Calculated properties

When Ru4GeSi3 (space group R3) is calculated with GGA-PBEsol, the elastic constant C33 is 398.7 GPa and the elastic constant C44 is 96.35 GPa.

When PtAg3 (space group Pm-3m) is calculated with GGA-PBE, the density of states within about 0.2 eV of the Fermi level is 0.284 states/eV per atom and the mean Fermi velocity is 8.539 10⁵ m/s.

As measured, RbCdGeAs2 (P-1) has a = 8.269, b = 8.452, c = 8.735 Å (single crystal, 173 K, single-crystal X-ray diffraction, on the paper's own axes). When RbCdGeAs2 (space group P-1) (uniaxial [100] strain of -3.6%) is calculated with GGA-PBE, the lattice constant a is 8.214 Å, the lattice constant b is 8.738 Å, the lattice constant c is 8.948 Å, the density is 4.858 g/cm³, the mean distance to the nearest neighbour is 2.719 Å and the shortest distance from Cd to its first shell of neighbours is 2.672 Å.

In experiments on unstrained Mn3O4 (I41/amd), the volume is 11.21 Å³/atom (diffraction). We ran SevenNet-0 (machine-learned potential) on Mn3O4 (space group I41/amd) (-1% biaxial strain in the (100) plane) (remark: not the ground state) and found that its volume is 11.8 Å³/atom.

We ran GGA-PBEsol on Ga4TeSeS2 (space group Cm) and found that its volume is 22.3 Å³/atom.

Measurements on Nb3Si (Pm-3m) find a volume of 18.79 Å³/atom (diffraction). We ran GGA-PBE on Nb3Si (space group I-4) and found that its volume is 17.1 Å³/atom.

We ran GGA-PBEsol on VNbO4 (space group Cmmm) ((010)-plane biaxial strain: +3%) and found that its lattice constant a is 6.768 Å, its lattice constant b is 6.573 Å, its lattice constant c is 3.039 Å, its density is 5.106 g/cm³, its mean distance to the nearest neighbour is 1.997 Å and its shortest distance from V to its first shell of neighbours is 1.975 Å.

We ran GGA-PBE on EuNi2As2 (space group I4/mmm) (+1.6% biaxial (001) strain at constant perpendicular cell length) and found that its net magnetic moment is 1.36 μB/atom.

When W4S5Se3 (space group Pm) (+2% biaxial strain in the (001) plane) is calculated with HSE06@PBE, the computed smallest direct gap is 1.704 eV.

When W6RhPt (space group P4/mmm) is calculated with MACE-MPA-0 (machine-learned potential), the lowest optical phonon at the zone centre (negative if imaginary) is 58.56 cm⁻¹.

When a two-dimensional crystal of Cu2WS2Se2 (in-plane εxx = εyy = +1.6%) is calculated with HSEsol (remark: doubtful), the electron affinity is 4.17 eV.

We ran GGA-PBEsol on SrNi2Ge2 (space group I4/mmm) and found that its resistivity times mean free path, ρλ (along c) is 12.70 10⁻¹⁶ Ω m².

We ran GGA-PBEsol on GeSiO4 (space group C222_1) (uniaxial [001] strain of -1%) and found that its mean electron effective mass is 0.52 m_e.

We ran CHGNet 0.3.0 (machine-learned potential) on a two-dimensional crystal of HfSSe and found that its lowest optical phonon at the zone centre (negative if imaginary) is 86.26 cm⁻¹.

When Ga2BP3 (space group Imm2) (+3% biaxial (001) strain at constant perpendicular cell length) is calculated with GGA-PBEsol, the mean electron effective mass is 0.33 m_e.

When YScAlN3 (space group P3m1) is calculated with GGA-PBEsol, the shear modulus (Hill average) is 122.7 GPa, the Young's modulus (Hill average) is 306.4 GPa, the elastic constant C11 is 371.9 GPa, the elastic constant C12 is 131.2 GPa and the elastic constant C13 is 97.88 GPa.